Compound & Space group & Case & Theory & Calculated E$_g$^dir [eV] & observed \\
\hline
monoclinic ordered Sn$_{0.125}$Si$_{0.875}$C & #8 & - & PBE0@PBE & 3.224 & - \\
trigonal In$_5$AlN$_6$ & #156 & - & hybrid DFT (HSE06) & 1.055 & - \\
hexagonal Y$_2$Si$_3$O$_9$ & #193 & - & HSE06@PBE & 6.728 & - \\
RbGeBr2I & P4/mmm & - & hybrid DFT (HSE06) & 0.791 & - \\
Cs2Zn3ZrF12 & R-3m & +1.2% biaxial strain in the (0001) plane & hybrid DFT (HSE06) & 6.021 & - \\
βII-lithium orthovanadate & - & - & r²SCANh & 5.269 & optical gap = 3.87 eV (single crystal, UV-visible transmission edge) \\
trigonal In$_4$ScAlN$_6$ & #156 & at 5 GPa & hybrid DFT (HSE06) & 1.844 & - \\
orthorhombic ordered Mg$_{0.5}$Zn$_{0.5}$Se$_{0.5}$Te$_{0.5}$ & #25 & (001)-plane biaxial strain: +1.5% & DFT (PBEsol) & 1.229 & - \\
orthorhombic Pb$_2$AsTaO$_6$ & #38 & uniaxially strained by +2% along [001] & revPBE & 1.693 & - \\
wurtzite magnesium telluride & #186 & (0001) in-plane biaxial strain of +2.4%, no out-of-plane cell relaxation & WC & 2.097 & unstrained MgTe (β, wurtzite, P63mc): band gap = 3.49 eV (direct) \\
KMgP & P4/nmm & -1.5% biaxial strain in the (110) plane & GW (G₀W₀@PBE) & 2.913 & - \\
α-InI$_3$O$_9$ & - & - & HSE03 & 4.347 & - \\
wurtzite CuCl & P63mc & - & DFT (r2SCAN) & 1.175 & CuCl (zincblende, F-43m): band gap = 3.43 eV (4.2 K, direct) \\
BaSrHf2O6 & P4/mmm & - & HSE06@PBE & 5.685 & - \\
orthorhombic Cu$_3$NbSe$_2$S$_2$ & #35 & - & hybrid DFT (HSE06) & 2.884 & - \\
h-magnesium oxide & #194 & - & DFT (LDA) & 3.494 & MgO (Fm-3m): band gap = 7.8 eV (direct) \\
SbScSeTe2 & - & sheet & HSEsol & 1.329 & - \\
tetragonal perovskite lead titanate & - & uniaxial ε_[100] = +2.4%, ε$_⊥$ = 0 & HSEsol & 3.808 & - \\
orthorhombic TlTaS$_3$ & #62 & uniaxially strained by +0.75% along [100] & DFT (PBEsol) & 0.247 & unstrained TlTaS3 (Pnma): optical gap = 0.78 eV (at an unstated temperature) \\
Ga2PAs & P3m1 & at 4.5 GPa & WC & 0.954 & GaP0.5As0.5 (alloy, F-43m): smallest direct gap = 2.04 eV (polycrystal, 1e+17 carriers per cm³, 300 K, electroreflectance) \\
HfS$_3$ (hafnium trisulfide) & - & freestanding sheet, constrained to the TiS$_3$ lattice & DFT (PBEsol) & 0.269 & - \\
bromellite (beryllium oxide) & - & (0001)-plane biaxial strain: +2.4% & DFT (LDA) & 6.827 & unstrained BeO (P63mc): band gap = 10.6 eV \\
BaSrTi2O6 & R3m & -2% biaxial strain in the (0001) plane & HSEsol & 3.361 & BaSrTi2O6 (alloy, Pm-3m): smallest direct gap = 3.96 eV (film, optical transmittance) \\
tetragonal HfSnO$_4$ & #115 & constrained to the HfTiO$_4$ lattice & hybrid DFT (HSE06) & 3.891 & - \\